- monoclinic ordered Sn₀.₂₅Si₀.₂₅Ge₀.₅ (space group Cm, No. 8): PBE density of states within about 0.4 eV of the Fermi energy 0.086 states/eV per atom, energy of mixing ΔE_mix (reference states: SnSi₃ and SnGe₃, both in space group R3m) 9.399 meV/atom
- α-MoTe₂, free-standing 2D crystal, layer count 2: LDA electron band mass 0.48 mₑ
- wolframite InTaO4 (space group P2/c), (010) surface, 11.6 Å film: r2SCAN+rVV10 IP 7.3 eV
- β-Ga2O3 (space group C2/m), (100) surface, 12.1 Å film: PBE EA 5.1 eV [lab value: electron affinity = 4 eV (single crystal, (100) face, photoemission spectroscopy)]
- monoclinic YSc₄In₃N₈ (space group Pm, No. 6): SevenNet-l3i5 (machine-learned potential) atomic volume 13 Å³/atom
- In2GaN3 (space group P3m1), Zn substituting for In (site 1 of 2), 1 in 8: r2SCAN (remark: doubtful) total spin magnetic moment of the cell 0.206 Bohr magnetons, largest single-site spin moment (m_max) 0.034 Bohr magnetons
- hexagonal TaN (space group P6₃/mmc, No. 194), S_N center, x_S = 6.25%: PBE a 2.962 Å, unit-cell edge length c 11.84 Å, ⟨d⟩ from the doped site to its 6 NNs 2.377 Å, volume change per atom 2.694 %
- tetragonal HfZr₂N₃(001) slab (space group I4/mmm, No. 139), d_slab = 20.4 Å: PBEsol work function Φ 2.2 eV
- beta-Sn₃N₄(0001) slab, d_slab = 6.9 Å: PBEsol+D3 (remark: doubtful: it includes the strain energy of another functional's geometry) specific surface energy 1.7 J/m^2
- orthorhombic TiO₂ (space group Pnma, No. 62), N_O center (2-fold site), on 1 of 16 sublattice sites: PBEsol largest single-site spin moment (m_max) 0.696 Bohr magnetons
- trigonal LiIn₂(0001) slab (space group P3̄m1, No. 164), d_slab = 7.2 Å: PBE density of states within about 0.2 eV of the Fermi energy 0.417 states/eV per atom
- trigonal InAl₂N₂P(112̄0) slab (space group P3m1, No. 156), d_slab = 5.2 Å: r2SCAN IP 5.2 eV
- monoclinic Li₄MgZnSiGeO₈ (space group Pm, No. 6): rigid-ion Morse (force field) atomic volume 11 Å³/atom
- trigonal BiSbTe₂ (space group P3m1, No. 156), V_Sb (q = 0) center (site 3 of 3), 36-atom simulation cell, with respect to the elemental phases: PBE+D3(BJ) (remark: doubtful) ΔE_f 2.1 eV
- orthorhombic Si₂CGe (space group Pmn2₁, No. 31): TPSS (remark: doubtful) density of states within about 0.4 eV of the Fermi energy 0.111 states/eV per atom
- monoclinic WTiO₄(001) slab (space group P2₁/c, No. 14), d_slab = 9.8 Å: PBEsol IP 4.8 eV
- AuCu3-type ScPd₃(111) slab, d_slab = 6.8 Å: PBE density of states within about 0.2 eV of the Fermi energy 0.653 states/eV per atom
- ZrNbCN (space group P4/mmm), neutral C vacancy, under +3.6% of biaxial strain in the (001) plane (on the ordered crystal's own axes), 32-atom cell: optB88-vdW density of states within about 0.4 eV of the Fermi energy 0.379 states/eV per atom
- tetragonal Na₂MnCoAs₂ (space group P4̄m2, No. 115), Naᵢ (q = 0) center, 24-atom simulation cell, with respect to the elemental phases: PBE (remark: doubtful) ΔE_f 1.6 eV
- BaCdSbF (space group P4/nmm), (100) surface, 9.3 Å film: PBE IP 3.2 eV
- monoclinic AuAlV₂O₇ (space group C2, No. 5), Zr_V center, on 1 of 6 sublattice sites: PBEsol substitutional energy -1.2 eV
- InGaNAs (space group R3m), (11-20) surface, 3.7 Å film: PBE IP 5.2 eV
- MgI₂, free-standing 2D crystal: PBE theoretical largest energy gap near the Fermi level 3.642 eV, theoretical HOMO-LUMO gap 3.642 eV
- half-Heusler YPtSb(110) slab, d_slab = 11.5 Å: r2SCAN specific surface energy 1.2 J/m^2
- monoclinic ordered W₀.₅Mo₀.₅Si₂(100) slab (space group C2/m, No. 12), d_slab = 11.7 Å: PBE work function Φ 4.5 eV
- InP, (101̄0)-oriented film, ~10 Å thick: RPBE work function Φ 5.3 eV
- zinc-blende AlSb(110) slab, d_slab = 10.9 Å: HSE06 IP 5.3 eV [lab value: ionisation energy = 5.22 eV ((110) face)]
- MgSnO2 (space group Pm), neutral Mg vacancy (site 2 of 3), 24-atom cell: rev-vdW-DF2 theoretical largest energy gap near the Fermi level 1.105 eV, theoretical HOMO-LUMO gap 1.105 eV
- C15b Laves phase MgCu₄Sn, V_Cu (q = 0) center, supercell of 24 atoms: LAK density of states within about 0.4 eV of the Fermi energy 0.274 states/eV per atom
- hexagonal Ti₃Se₄(0001) slab (space group P6₃/m, No. 176), d_slab = 5.3 Å: PET-OMat-S (machine-learned potential) specific surface energy 0.7 J/m^2
- dhcp Al (space group P6₃/mmc, No. 194), Nᵢ (q = 0) center, 48-atom simulation cell, with respect to the elemental phases: PBE (remark: doubtful) ΔE_f -0.7 eV
- tetragonal In₄SnPb₃ (space group I4̄2m, No. 121): MACE-MPA-0 (machine-learned potential) formation energy 0.1 eV per atom